{"compound": "Mg₂FeCu₇In₂", "space_group": "Pm", "system": "large pair separation", "method": "HSE06", "average DOS within approximately ±0.4 eV of the Fermi level [states/eV per atom]": 0.338, "spin polarization near EF [%]": -0.38, "total spin moment ms of the cell [Bohr magnetons]": 5.595, "highest spin magnetic moment among all atomic sites [Bohr magnetons]": 3.042}
{"compound": "SrAuF4", "space_group": "I4/mcm", "system": "neutral Sr vacancy, 24-atom cell, from the pure elements", "method": "r²SCAN+SOC", "remark": "doubtful: it includes the strain energy of another functional's geometry", "defect formation energy [eV]": 8.49}
{"compound": "InSb₅Te₉", "space_group": "Cm", "method": "rVV10", "average DOS within approximately ±0.4 eV of the Fermi level [states/eV per atom]": 0.244}
{"compound": "Heusler HfNi₂Al (110) surface", "system": "film thickness 4.3 Å", "method": "CHGNet 0.3.0 (machine-learned potential)", "surface energy σ [J/m2]": 1.16}
{"compound": "NbPt₆Ni₂", "space_group": "C2/m", "method": "HSE12s", "theoretical band-gap energy [eV]": 0.00}
{"compound": "Na2Cu2CrTe4", "space_group": "C2/m", "system": "(010) surface, 7.9 Å film", "method": "r2SCAN", "E_vac − EF [eV]": 4.44}
{"compound": "FePt₃Ga (010) surface", "space_group": "C2/c", "system": "film thickness 21.7 Å", "method": "HSEsol", "magnetic moment per atom [μB/atom]": 0.83}
{"compound": "chalcopyrite silver indium telluride", "system": "Pt(Ag), substituted fraction x = 1/8", "method": "MGGAC", "theoretical widest gap in the density of states around EF [eV]": 0.735, "theoretical energy gap between occupied and unoccupied states [eV]": 0.000, "experiment": "undoped AgInTe2 (I-42d): band gap 0.96 eV"}
{"compound": "MnNi₂", "space_group": "I4₁/amd", "method": "LDA", "average DOS within approximately ±0.4 eV of the Fermi level [states/eV per atom]": 1.134, "spin polarization near EF [%]": 26.42, "highest spin magnetic moment among all atomic sites [Bohr magnetons]": 2.900}
{"compound": "Sr₂TaO₄", "space_group": "I4/mmm", "method": "MACE-MPA-0 (machine-learned potential)", "formation energy from the elements [eV per atom]": -2.97}
{"compound": "Rb₂KAu₃Bi₂", "space_group": "R3̄m", "system": "Te(Bi), substituted fraction x = 1/8", "method": "r2SCAN", "remark": "doubtful", "total spin moment ms of the cell [Bohr magnetons]": 0.250, "highest spin magnetic moment among all atomic sites [Bohr magnetons]": 0.029}
{"compound": "Ti₂Pt₃Zn₂", "space_group": "R3̄m", "system": "Ga(Zn), substituted fraction x = 1/8", "method": "LDA", "remark": "doubtful: it includes the strain energy of another functional's geometry", "energy of substitution [eV]": -0.11}
{"compound": "La₃Se₄", "space_group": "I4̄3d", "system": "P(Se), 12.5% P-doped", "method": "HISS", "average DOS within approximately ±0.4 eV of the Fermi level [states/eV per atom]": 0.395}
{"compound": "LaVO4", "space_group": "I41/a", "system": "(001) surface, 14.8 Å film", "method": "SCAN+rVV10", "theoretical band-gap energy [eV]": 3.44, "experiment": "bulk LaVO4 (monoclinic monazite, P21/c): band gap 3.5 eV (powder)"}
{"compound": "LiBSe2", "space_group": "I-42d", "method": "HSE06", "V/N [Å^3/atom]": 17.6}
{"compound": "rhombohedral Bi2Se3", "space_group": "R-3m", "system": "Sb substituting for Bi, 1 in 14", "method": "r²SCAN+D3(BJ)", "lattice constant a [Å]": 4.136, "c-axis lattice parameter [Å]": 29.40, "average distance from the dopant site to its 6 nearest neighbors [Å]": 2.924, "relative variation of the volume per atom [%]": -0.323}
{"compound": "ZrV₇C₄S₄", "space_group": "C2/m", "system": "dopants close together", "method": "MACE-MPA-0 (machine-learned potential)", "pair interaction energy E_int (negative values indicate attraction) [eV]": -0.201}
{"compound": "FrGaP", "space_group": "Immm", "method": "PET-MAD-S 1.6 (machine-learned potential)", "B0 [GPa]": 24}
{"compound": "MgRhCoSi", "space_group": "F-43m", "system": "(110) surface, 6.2 Å film", "method": "PBEsol", "average DOS within approximately ±0.2 eV of the Fermi level [states/eV per atom]": 0.702}
{"compound": "La₂ScInO₆", "space_group": "P2₁/c", "system": "Pb(In), substituted fraction x = 1/4", "method": "evGW0@r²SCAN", "remark": "doubtful", "theoretical widest gap in the density of states around EF [eV]": 3.784}
{"compound": "TlCdInBr₆ (112̄0) surface", "space_group": "P312", "system": "film thickness 14.0 Å", "method": "PET-OMAD-S (machine-learned potential)", "surface energy σ [J/m2]": 0.13}
{"compound": "Sc₄GeAs₂Se", "space_group": "P2/m", "system": "Ti(Sc) (next to 3 As, 1 Ge and 2 Se), 12.5% Ti-doped", "method": "PBEsol", "average DOS within approximately ±0.4 eV of the Fermi level [states/eV per atom]": 0.318}
{"compound": "Sc3Ir2In3", "space_group": "P-62m", "system": "neutral In vacancy, 24-atom cell, from the pure elements", "method": "SevenNet-0 (machine-learned potential)", "defect formation energy [eV]": 1.06}
{"compound": "BaCN2", "space_group": "R-3c", "system": "Pb substituting for Ba, 1 in 12", "method": "PBEsol", "theoretical widest gap in the density of states around EF [eV]": 2.439, "theoretical energy gap between occupied and unoccupied states [eV]": 2.439}